{"formula": "AuKH2", "sg": "P4/mmm", "xc": "r2SCAN", "calculated band gap [eV]": 1.01}
{"formula": "cubic LaOF", "sg": "F-43m", "xc": "HSE06", "calculated band gap [eV]": 6.73}
{"formula": "RhLiO2", "sg": "I41/amd", "xc": "HSE06", "calculated band gap [eV]": 1.06}
{"formula": "DyNa2Cl5", "sg": "P21/c", "xc": "r²SCAN+rVV10", "remark": "4f levels left out", "calculated band gap [eV]": 5.60}
{"formula": "Ni6YCa3", "sg": "Amm2", "xc": "r2SCAN", "calculated band gap [eV]": 0.00}
{"formula": "delafossite AgLuO2", "sg": "R-3m", "xc": "HSE06", "calculated band gap [eV]": 3.50}
{"formula": "CdAg5Pd", "sg": "Imm2", "xc": "r2SCAN", "calculated band gap [eV]": 0.00}
{"formula": "RbPd2P2", "sg": "Cmmm", "xc": "r2SCAN", "calculated band gap [eV]": 0.00}
{"formula": "LaPb4KF12", "sg": "C2/m", "xc": "r2SCAN", "calculated band gap [eV]": 4.93}
{"formula": "RbVO3", "sg": "Pbcm", "xc": "r2SCAN", "calculated band gap [eV]": 3.46, "observed": "band gap = 3.1 eV (powder, 295 K, diffuse reflectance)"}
{"formula": "ordered Cs0.6Li0.4TlO2", "sg": "P3m1", "xc": "r2SCAN", "calculated band gap [eV]": 0.23}
{"formula": "Th3Sb", "sg": "Pm-3m", "xc": "PBE", "calculated band gap [eV]": 0.00}
{"formula": "Al2GeSe4", "sg": "P1", "xc": "HSE06", "calculated band gap [eV]": 2.46}
{"formula": "Ca(NH2)2", "sg": "I41/amd", "xc": "r²SCAN+rVV10", "calculated band gap [eV]": 3.11}
{"formula": "Al4As2Se3", "sg": "Imm2", "xc": "r²SCAN+rVV10", "calculated band gap [eV]": 1.65}
{"formula": "ZrTaC2", "sg": "R-3m", "xc": "r2SCAN", "calculated band gap [eV]": 0.00}